tetragonal Sc2InAlN4 (P4mm) | HSE | lattice constant a 3.162 angstrom | cell parameter along the c axis 8.813 angstrom | volumetric mass density 5.421 g/cm3 | average nearest-neighbor distance ⟨dNN⟩ 2.124 angstrom
zinc-blende BeS (F-43m) | HSE06+BSE | lowest dipole-allowed exciton energy 6.361 eV | refractive index n at 589 nm with electron-hole interaction 2.501
rhombohedral Hf2N (R-3m) | r2SCAN+SOC | E_f -1.26 eV per atom
tetragonal Zr4PdHg (P4/mmm) | r2SCAN+SOC | E_f -0.39 eV per atom
rhombohedral Mg3Zn2S5 (R-3m) | GGA-PBEsol (remark: without LO-TO splitting) | ω_max(Γ) 388 1/cm
SrGa4O7 (C2/c), +0.8% uniaxial strain along [001] | r2SCAN+D4 | cell volume per atom 14.1 Å³ per atom; vs observed: unstrained SrGa4O7 (C2/c): volume 14.11 Å³/atom (diffraction)
1T-PdSe2, pressurized to 2 GPa | HSE06+D3(BJ) | lowest Γ-point phonon frequency excluding acoustic modes (imaginary reported as negative) 122.4 1/cm
CdHgSeS (Cc) | WC (remark: doubtful: it includes the strain energy of another functional's geometry) | mixing energy relative to CdHgSe2 and CdHgS2 in the I-42d structure 2.605 meV per atom
monoclinic Sr2H4SeS3 (Cm), -3% uniaxial deformation along [001], cell otherwise fixed | rVV10 (remark: without LO-TO splitting) | ω_max(Γ) 2576 1/cm
rhombohedral Sc2ZnO4 (R3m) | SCAN (remark: doubtful: it includes the strain energy of another functional's geometry) | E_f -3.17 eV per atom
tetragonal PdCuAl2 (P4/mmm) | GGA-PBEsol | DOS within ~0.2 eV of EF 0.200 states/eV per atom | average Fermi velocity 11.40 10⁵ m/s | G_VRH 52.37 GPa | E_Hill 141.0 GPa | single-crystal elastic constant C11 254.7 GPa | single-crystal elastic constant C12 61.43 GPa
delafossite ScCuO2 (R-3m), -0.8% uniaxial strain parallel to [1-100] | r2SCAN+D3(BJ)-ATM | computed Eg 2.43 eV; vs observed: unstrained ScCuO2 (3-layer polytype, R-3m): optical gap 3.88 eV (powder, UV-vis absorption spectra)